Simulation summary

Calculations on cubic perovskite BaSnO₃ with hybrid DFT (HSE06) yield a computed least direct gap of 2.95 eV. Experimentally, it has a smallest direct gap of 3.5 eV (cubic perovskite, approximate). With hybrid DFT (HSE06), we obtain for Ruddlesden-Popper SrLa₂Al₂O₇ a computed least direct gap of 4.65 eV. With hybrid DFT (HSE06), we obtain for Li4CaSb2 (space group R-3m) a computed least direct gap of 2.19 eV. Calculations on FeB₂ (space group #62) with hybrid DFT (HSE06) yield a computed least direct gap of 1.41 eV. Calculations on Ag₂Cr₂O₇ (space group #2) with hybrid DFT (HSE06) yield a computed least direct gap of 2.50 eV. Calculations on As2TeSe2 (space group Pmn21) with hybrid DFT (HSE06) yield a computed least direct gap of 2.45 eV. Calculations on VTe₄ (space group #124) with hybrid DFT (HSE06) yield a computed least direct gap of 0.64 eV and a computed band gap with spin-orbit coupling of 0.26 eV. With hybrid DFT (HSE06), we obtain for Ge₄SiS₆ (space group #9) a computed least direct gap of 2.33 eV. With hybrid DFT (HSE06), we obtain for Rb2NaTaSe4 (space group Fddd) a computed least direct gap of 2.85 eV and a computed band gap with spin-orbit coupling of 2.81 eV. Calculations on SrAgTeF (space group #129) with hybrid DFT (HSE06) yield a computed least direct gap of 2.29 eV. Calculations on chalcopyrite LiInS₂ with r2SCAN+rVV10 yield a computed least direct gap of 2.69 eV. As measured, LiInS2 (orthorhombic, Pna21) has a band gap of 3.57 eV. Calculations on Ti₃GeO₈ (space group #65) with hybrid DFT (HSE06) yield a computed least direct gap of 3.14 eV. With hybrid DFT (HSE06), we obtain for monoclinic Li₂CO₃ a computed least direct gap of 7.33 eV. As measured, it has an optical gap of 7.5 eV (roughly, between 7.1 and 7.6 eV by the onset's assumed shape, at 295 K, by reflection electron energy loss spectroscopy). With DFT (r2SCAN), we obtain for LiNbO₂ (space group #194) a computed least direct gap of 1.84 eV. With hybrid DFT (HSE06), we obtain for Ruddlesden–Popper Sr3V2O7 (space group I4/mmm) a computed least direct gap of 2.49 eV, a density of 5.30 g/cm³ and an energy above competing phases of 7 meV/atom. With hybrid DFT (HSE06), we obtain for AgAsO₂ (space group #5) a computed least direct gap of 3.85 eV. Calculations on tetragonal CaTiO3 (space group I4/mcm) with hybrid DFT (HSE06) yield a computed least direct gap of 3.86 eV. In experiments on CaTiO3 (orthorhombic perovskite, Pnma), the smallest direct gap is 3.5 eV (Gamma-Gamma, approximate). Calculations on Ra2CuTeO6 (space group I4/mmm) with hybrid DFT (HSE06) yield a computed least direct gap of 2.93 eV, a density of 8.56 g/cm³ and an energy above competing phases of 35 meV/atom. Calculations on SrLa₂Y₂O₇ (space group #36) with hybrid DFT (HSE06) yield a computed least direct gap of 5.84 eV, a density of 5.64 g/cm³ and an energy above competing phases of 37 meV/atom. With hybrid DFT (HSE06), we obtain for SrMn2Sb2 (space group I4/mmm) a computed least direct gap of 1.23 eV. With hybrid DFT (HSE06), we obtain for rhombohedral Bi2Te3 (space group R-3m) a computed least direct gap of 0.86 eV and a computed band gap with spin-orbit coupling of 0.08 eV. In experiments on it, the smallest direct gap is 0.18 eV and the band gap is 0.15 eV (300 K). Calculations on beta-Li₃TaO₄ with hybrid DFT (HSE06) yield a computed least direct gap of 6.31 eV and a computed band gap with spin-orbit coupling of 6.21 eV. Experiment gives Li3TaO4 (C2/c) a smallest direct gap of 4.85 eV (diffuse reflectance). With r2SCAN+U, we obtain for Al₂VO₅ (space group #58) a computed least direct gap of 1.18 eV. Calculations on BaMn2O3 (space group Immm) with DFT (r2SCAN) yield a computed least direct gap of 1.68 eV. With hybrid DFT (HSE06), we obtain for thortveitite-type Cd2As2O7 (space group C2/m) a computed least direct gap of 4.18 eV. With hybrid DFT (HSE06), we obtain for Mg₂SeS (space group #115) a computed least direct gap of 3.83 eV and a computed band gap with spin-orbit coupling of 3.72 eV. With hybrid DFT (HSE06), we obtain for AgAlTe2 (space group I-42d) a computed least direct gap of 2.06 eV. When it is measured, the band gap is 2.27 eV. Calculations on Li₂BaTe₂ (space group #139) with hybrid DFT (HSE06) yield a computed least direct gap of 2.08 eV. Calculations on Li₅TiAs₃ (space group #14) with hybrid DFT (HSE06) yield a computed least direct gap of 1.65 eV, a density of 3.08 g/cm³ and an energy above competing phases of -13 meV/atom. With hybrid DFT (HSE06), we obtain for AgMnAs₂O₇ (space group #5) a computed least direct gap of 2.24 eV, a density of 5.09 g/cm³ and an energy above competing phases of 28 meV/atom. With hybrid DFT (HSE06), we obtain for CuC₄H₄O₄·H₂O (space group #2) a computed least direct gap of 4.20 eV. With hybrid DFT (HSE06), we obtain for double perovskite NaLa₂OsO₆ a computed least direct gap of 2.70 eV.